{"compound": "GaLiAu", "space_group": "F-43m", "system": "on the lattice of AuZnGa", "method": "LDA (VWN)", "computed band-gap energy [eV]": 0.00}
{"compound": "MoTe2", "system": "sheet, -2.4% biaxial strain in its plane", "method": "PET-OMat-S (machine-learned potential)", "strain energy per atom [meV per atom]": 14.11, "average in-plane stress (tensile positive) [N/m]": -2.744}
{"compound": "W4Cr", "space_group": "R-3m", "system": "-1% biaxial strain in the (11-20) plane", "method": "PET-OMat-S (machine-learned potential)", "V/N [Å3/atom]": 15.2}
{"compound": "γ-Si3N4", "space_group": "Fd-3m", "observed": "Si3N4 (amorphous): electron mass = 0.5 m_e (film, approximate value)", "method": "r²SCAN+D3(BJ)", "me* [mₑ]": 0.38}
{"compound": "cubic ReK2Br6", "space_group": "Fm-3m", "system": "-2% biaxial strain in the (111) plane", "method": "HSE06@PBE", "remark": "not the ground state", "net magnetization [μB/atom]": 0.33}
{"compound": "MoAsF", "space_group": "R3m", "system": "+0.75% uniaxial strain along [1-100]", "method": "GW (G0W0@PBE)", "computed smallest valence-to-conduction band gap at the same k-point [eV]": 1.888}
{"compound": "6H-perovskite Ru2Ba3NaO9", "method": "HSE06 hybrid DFT", "remark": "not the ground state", "largest local magnetic moment (spin contribution) [μ_B]": 1.272}
{"compound": "Ag2KPS4", "space_group": "I-42m", "system": "+1% biaxial strain in the (100) plane", "method": "GGA-PBEsol", "remark": "without LO-TO splitting", "highest phonon wavenumber at q = 0 (without LO–TO splitting) [cm⁻¹]": 513}
{"compound": "Zr2NCl", "space_group": "P-6m2", "system": "+2.4% biaxial strain in the (0001) plane, other dimensions held", "method": "MS2", "computed band-gap energy [eV]": 0.00}
{"compound": "InGaAl2O6", "space_group": "Cm", "system": "-2% uniaxial strain along [100]", "method": "GGA-PBEsol", "cell parameter a [angstrom]": 12.10, "unit-cell edge length b [angstrom]": 3.088, "lattice parameter c [angstrom]": 5.899, "ρ [g/cm3]": 5.176, "average nearest-neighbor distance ⟨dNN⟩ [angstrom]": 1.850, "smallest first-neighbour distance of indium [angstrom]": 2.105}
{"compound": "ordered GaAs0.25P0.75", "space_group": "P-43m", "system": "+1.2% uniaxial strain along [110]", "method": "GGA-PBE", "ρ [g/cm3]": 4.279, "average nearest-neighbor distance ⟨dNN⟩ [angstrom]": 2.403, "smallest first-neighbour distance of arsenic [angstrom]": 2.453, "longest As bond length in the first coordination shell [angstrom]": 2.463, "⟨ε⊥⟩ [%]": -0.259}
{"compound": "rhombohedral BaTiO3", "space_group": "R3m", "system": "+2% uniaxial strain along [0001]", "method": "rigid-ion Morse (force field)", "remark": "doubtful", "strain energy per atom [meV per atom]": 4.828, "applied uniaxial stress (σ > 0 for tension) [GPa]": 5.994}
{"compound": "GeSb2Te4", "system": "2D sheet", "method": "GGA-PBE", "computed band-gap energy [eV]": 0.42}
{"compound": "Cu2CoSiS4", "space_group": "I-42m", "system": "+1.6% biaxial strain in the (001) plane, other dimensions held", "method": "optB88-vdW", "computed band-gap energy [eV]": 0.00}
{"compound": "Ni5PtFe2", "space_group": "Pmmm", "system": "-3% biaxial strain in the (001) plane", "method": "GGA-PBE", "cell parameter a [angstrom]": 3.513, "unit-cell edge length b [angstrom]": 3.514, "lattice parameter c [angstrom]": 7.441, "ρ [g/cm3]": 10.85, "average nearest-neighbor distance ⟨dNN⟩ [angstrom]": 2.484, "smallest first-neighbour distance of nickel [angstrom]": 2.484}
{"compound": "4H-GeC", "space_group": "P63mc", "system": "started as P63mc", "method": "PET-MAD-S 1.6 (machine-learned potential)", "V/N [Å3/atom]": 11.9}
{"compound": "Hf2LuCsO6", "space_group": "Pmm2", "method": "GGA-PBEsol", "me* [mₑ]": 0.45}
{"compound": "ZnMgPI", "space_group": "P3m1", "system": "+1.6% biaxial strain in the (0001) plane, other dimensions held", "method": "AM05", "computed smallest valence-to-conduction band gap at the same k-point [eV]": 1.009}
{"compound": "CuPdCo", "space_group": "P-3m1", "system": "+1.5% biaxial strain in the (0001) plane, other dimensions held", "method": "SevenNet-0 (machine-learned potential)", "strain energy per atom [meV per atom]": 5.831, "average of the two in-plane principal stresses (tension taken as positive) [GPa]": 4.525}
{"compound": "Mg3Sn5O8", "space_group": "P4mm", "method": "PBE+D3(BJ)", "directionally averaged hole effective mass (harmonic mean) [mₑ]": 1.378}
{"compound": "InAlN2", "space_group": "P3m1", "observed": "Al0.5In0.5N (alloy, wurtzite, P63mc): optical gap = 2.56 eV (film, sputtered on sapphire, degenerate n-type 10^20-10^21 cm-3, Burstein-Moss shifted)", "method": "B3LYP", "computed smallest valence-to-conduction band gap at the same k-point [eV]": 2.064}
{"compound": "SnTiS3Se", "space_group": "P3m1", "system": "+0.8% biaxial strain in the (0001) plane", "method": "PBE+D3(BJ)", "remark": "without LO-TO splitting", "highest phonon wavenumber at q = 0 (without LO–TO splitting) [cm⁻¹]": 359}
{"compound": "GaAl2As3", "space_group": "P3m1", "method": "GGA-PBE", "computed smallest valence-to-conduction band gap at the same k-point [eV]": 1.152}
{"compound": "TiNiSi", "space_group": "F-43m", "system": "-0.8% uniaxial strain along [111]", "observed": "unstrained TiNiSi (Pnma): volume = 13.19 Å³/atom (diffraction)", "method": "PET-MAD-S 1.6 (machine-learned potential)", "V/N [Å3/atom]": 14.1}
{"compound": "half-Heusler TaFeSb", "space_group": "F-43m", "method": "GGA-PBEsol", "formation energy [eV/atom]": -0.36}
{"compound": "Mg3HgS4", "space_group": "P3m1", "method": "PET-OMat-S (machine-learned potential)", "softest optical mode frequency at q = 0 (negative if unstable) [cm⁻¹]": 35.34}
{"compound": "L21 AlRu2Ta", "method": "GGA-PBEsol", "V/N [Å3/atom]": 14.3}
{"compound": "CsCl-type CsBr", "observed": "band gap = 7.3 eV", "method": "PBEsol+D3(BJ)", "computed smallest valence-to-conduction band gap at the same k-point [eV]": 4.648}
{"compound": "BaLi4N2", "space_group": "I4_1/amd", "system": "+1% biaxial strain in the (110) plane, other dimensions held", "method": "PBE+D3(BJ)", "computed band-gap energy [eV]": 0.75}
{"compound": "NbTa2N3", "space_group": "P-62m", "method": "GGA-PBEsol", "V/N [Å3/atom]": 11.2}
{"compound": "CsCl", "space_group": "Pm-3m", "system": "-1.5% biaxial strain in the (110) plane", "observed": "CsCl (Pm-3m): highest zone-centre phonon = 101 cm⁻¹ (film, far-infrared transmission)", "method": "GGA-PBE", "remark": "without LO-TO splitting", "highest phonon wavenumber at q = 0 (without LO–TO splitting) [cm⁻¹]": 88}
{"compound": "wurtzite MgO", "space_group": "P63mc", "method": "r2SCAN meta-GGA", "me* [mₑ]": 0.36}